DFT results

intermetallic Fe2Pd5Pt in I4/mmm, No. 139
functional: EAM (force field)
Hill shear modulus: 64.38 GPa
VRH-averaged elastic modulus E: 174.1 GPa
maximum zone-centre vibrational frequency of the computational cell: 243.2 cm^-1
ΔH_mix relative to FePt3 (Pm-3m) and FePd3 (Pm-3m): 25.81 meV atom⁻¹
Poisson's ratio ν_H in the Hill approximation: 0.352
longitudinal sound velocity v_l (polycrystalline): 4.751 km s⁻¹

CdPbTeO6 in P312, No. 149
functional: LAK
V/N: 13.8 Å³ per atom

intermetallic CsIn2 in Imma, No. 74
functional: PBEsol
near-Fermi-level density of states (DOS, window half-width ≈ 0.2 eV): 0.797 states/eV per atom

intermetallic Zn2InAl2 in I4/mmm, No. 139
functional: PET-MAD-S 1.6 (machine-learned potential)
remark: without LO-TO splitting
highest-frequency Γ mode without LO–TO splitting: 310 cm^-1

B2 RhMn
functional: SOGGA11
V/N: 14.3 Å³ per atom
measured: volume 14.20 Å³/atom (diffraction)

intermetallic BaIr2Cu in R3m, No. 160, -1.2% biaxial strain in the (0001) plane
functional: r2SCAN
near-Fermi-level density of states (DOS, window half-width ≈ 0.2 eV): 0.985 states/eV per atom
mean magnitude of the group velocity on the Fermi surface: 2.619 10⁵ m/s
strain energy per atom: 7.771 meV atom⁻¹
mean biaxial stress (tension positive): -4.680 GPa

LaGe2 in R-3m
functional: MACE-MPA-0 (machine-learned potential)
E_f: -0.59 eV per atom

Cs2H6GeO6 in R-3, No. 148
functional: PBEsol
second-order elastic constant C33: 18.36 GPa
second-order elastic constant C44: 5.05 GPa
Poisson's ratio ν_H in the Hill approximation: 0.387
longitudinal sound velocity v_l (polycrystalline): 2.610 km s⁻¹
polycrystalline transverse sound velocity: 1.122 km s⁻¹
Debye characteristic temperature from elastic data: 164.8 K

W2Al in I4/mmm, on the lattice of V2Al
functional: HSEsol+SOC
remark: without LO-TO splitting
highest-frequency Γ mode without LO–TO splitting: 401 cm^-1

intermetallic NiAg2In in I4/mmm, No. 139, on the lattice of AuAg2In
functional: r2SCAN+rVV10
near-Fermi-level density of states (DOS, window half-width ≈ 0.2 eV): 0.490 states/eV per atom
largest local magnetic moment (spin contribution): 0.000 Bohr magnetons

BaMnSO in P21/m, No. 11, -1% biaxial strain in the (010) plane
functional: r2SCAN+rVV10
magnetic moment per atom: 0.00 μB per atom

CuCo3Pt2 in P2/m
functional: AM05
remark: doubtful: it includes the strain energy of another functional's geometry
E_f: 0.01 eV per atom

HfZrTi2S8 in P3m1, -2% uniaxial strain along [11-20]
functional: MACE-MPA-0+D3(BJ) (machine-learned potential)
lowest optical phonon frequency at Γ (imaginary shown as negative): 18.20 cm^-1

BeZnSe2 (beryllium zinc selenide) in I-42d, No. 122
functional: r2SCAN
E_f: -0.88 eV per atom

ZnPt2Si2 (zinc platinum silicide) in C2/m, No. 12
functional: rev-vdW-DF2
V/N: 16.4 Å³ per atom

ScSeF in Cmcm, No. 63
functional: PBEsol
orientationally averaged effective hole mass (harmonic average): 0.465 m0
Hill shear modulus: 33.19 GPa
VRH-averaged elastic modulus E: 85.10 GPa
maximum zone-centre vibrational frequency of the computational cell: 523.1 cm^-1
Poisson's ratio ν_H in the Hill approximation: 0.282
longitudinal sound velocity v_l (polycrystalline): 4.961 km s⁻¹

intermetallic Fe7Al2 in P-3m1, No. 164
functional: SCAN+rVV10
V/N: 11.8 Å³ per atom

BaMgZn2Al2 in P-3m1
functional: PBEsol+D3(BJ)
E_f: -0.16 eV per atom

intermetallic TaIr5 in C2/m, No. 12
functional: r2SCAN
remark: without LO-TO splitting
highest-frequency Γ mode without LO–TO splitting: 175 cm^-1

InAl3P2Sb2 in C2, on the lattice of InGa3P2Sb2
functional: HSE06
calculated direct band gap: 1.864 eV

intermetallic W2VMo in Fm-3m, No. 225, on the lattice of Nb2VMo
functional: AM05
near-Fermi-level density of states (DOS, window half-width ≈ 0.2 eV): 0.470 states/eV per atom
mean magnitude of the group velocity on the Fermi surface: 6.654 10⁵ m/s

MnS2 (manganese disulphide) in P-3m1, No. 164
functional: r2SCAN+rVV10
magnetic moment per atom: 1.00 μB per atom

KBe2BO3F2 in R32, No. 155, -2.25% biaxial strain in the (10-10) plane
functional: r2SCAN
strain energy per atom: 5.174 meV atom⁻¹
mean biaxial stress (tension positive): -3.256 GPa

WP2 in Cmc21
functional: r2SCAN
remark: without LO-TO splitting
highest-frequency Γ mode without LO–TO splitting: 545 cm^-1
measured: highest zone-centre phonon 550 cm⁻¹ (single crystal, Raman scattering)

YHfIrZn in F-43m
functional: LAK
calculated energy gap: 0.00 eV

Nowotny–Juza lithium zinc nitride, +1% uniaxial strain along [111], other dimensions held
functional: HSE06@PBE
calculated energy gap: 1.86 eV
measured: unstrained LiZnN (F-43m): band gap 1.98 eV (photoacoustic spectroscopy)

MgO2 in Cmcm
functional: HSE06
lowest optical phonon frequency at Γ (imaginary shown as negative): -142.2 cm^-1

intermetallic Ni3ZnAl2 in P4/mmm, No. 123
functional: GAM
near-Fermi-level density of states (DOS, window half-width ≈ 0.2 eV): 0.491 states/eV per atom
Hill shear modulus: 76.37 GPa
VRH-averaged elastic modulus E: 193.6 GPa
second-order elastic constant C11: 185.4 GPa
second-order elastic constant C12: 117.9 GPa
second-order elastic constant C13: 116.2 GPa

wurtzite cadmium monoxide, +3% biaxial strain in the (10-10) plane
functional: HISS
calculated energy gap: 1.82 eV
measured: unstrained CdO (phase not stated): band gap 0.84 eV (indirect)

Zn6S3SeTe2 in P3m1, No. 156
functional: PBEsol
remark: doubtful: the gap is so narrow that the bands may be inverted
CBM effective mass: 0.10 m0

Mg3Zn3SnO8 (magnesium zinc tin oxide) in C2/m, No. 12
functional: rigid-ion Morse (force field)
bulk modulus: 137 GPa

chalcopyrite cadmium silicon diarsenide in I-42d, No. 122
functional: PBEsol
V/N: 23.8 Å³ per atom